Calculated properties

orthorhombic SnCdCu2S2Te2 (Fmm2), pressurized to 0.5 GPa by DFT (PBEsol) (remark: without LO-TO splitting) -> highest-frequency Γ mode without LO–TO splitting 290 1/cm
AgCNS (C2/c), at 12 GPa by DFT (r2SCAN) (remark: without LO-TO splitting) -> highest-frequency Γ mode without LO–TO splitting 2223 1/cm [observed: AgCNS (C2/c) at ambient pressure: highest zone-centre phonon 2150 cm⁻¹ (powder, Raman)]